[HSE] InB2N3 (space group P3m1): calculated band gap = 0.6 eV
[rSCAN] wurtzite lithium bromide: calculated band gap = 5.5 eV; vs measured: LiBr (Fm-3m): optical gap = 7.2 eV (lowest absorption peak)
[DFT-LDA] Mg₂MnFeO₆ (space group P4/mmm): calculated band gap = 0.0 eV
[GGA-PBE] Mg₂PtGa (space group F4̄3m), on the lattice of Li2PtGa: calculated band gap = 0.0 eV
[HSE06@PBE] Sr₂ZrPbO₆ (space group Fm3̄m), on the lattice of Ba2ZrPbO6: calculated band gap = 4.1 eV
[PBE0@PBE] ordered Ga₀.₇₅Al₀.₂₅N (space group P3m1), +2.4% shear strain between [0001] and [1-100]: calculated band gap = 4.1 eV; vs measured: Ga0.75Al0.25N (alloy): optical gap = 4.2 eV (film, nanostructure, 10 K, approximate absorption edge, waveguide layer in GaN quantum dot heterostructure, photoluminescence excitation)
[GGA-PBE] Pd₃Co₅Si₈ (space group Cm): calculated band gap = 0.0 eV
[HSE06@PBE] ordered In₀.₆₂₅Ga₀.₃₇₅Se (space group P3m1), +3.6% shear strain between [0001] and [1-100]: calculated band gap = 1.0 eV
[optB88-vdW] SrCaZr2O6 (space group P4/mmm): calculated band gap = 3.4 eV
[GGA-PBE] Ge6Sn2Se7Te (space group Pm), -1.5% biaxial strain in the (001) plane (remark: doubtful: the gap is so narrow that the bands may be crossed or inverted): calculated band gap = 0.0 eV
[r2SCAN+rVV10] ordered W₀.₅Mo₀.₅Si₂ (space group P4/mmm): calculated band gap = 0.0 eV
[HSE06@PBE] GeBi₂Te₄, freestanding sheet: calculated band gap = 1.4 eV
[HSE] In4PAs3 (space group P3m1): calculated band gap = 0.4 eV
[HSE] TiNb₂Se₆ (space group R3̄): calculated band gap = 0.0 eV
[HSEsol] CdSc₂PbO₆ (space group P6̄m2): calculated band gap = 0.0 eV
[GGA-PBEsol] ScTi₃N₄ (space group Pm3̄m): calculated band gap = 0.0 eV
[HSEsol] Ga₂SeTe₂, freestanding sheet, on the lattice of Sb2SeTe2: calculated band gap = 0.0 eV
[MS2] Li2ScBiS4 (space group C2/m): calculated band gap = 1.8 eV
[rVV10] cadmium antimonide (space group P4/mmm): calculated band gap = 0.0 eV; vs measured: CdSb (orthorhombic, Pbca): band gap = 0.48 eV
[GW (G₀W₀@PBE)] CsBa₂AsCl₂ (space group P6̄m2), +1.5% uniaxial strain along [11-20]: calculated band gap = 1.7 eV
[r²SCAN] ordered W₀.₇₅Mo₀.₂₅O₃ (space group Cm), at 10 GPa: calculated band gap = 1.4 eV
[vdW-DF-C09] ordered Mg₀.₅Zn₀.₅S (space group R3̄m), on the lattice of MgZnSe2: calculated band gap = 1.1 eV
[HSE] Ta2NbPO10 (space group Pmm2): calculated band gap = 2.0 eV
[HSE06@PBE] KLaZr₂O₆ (space group I4̄2m), -2.4% biaxial strain in the (001) plane: calculated band gap = 5.9 eV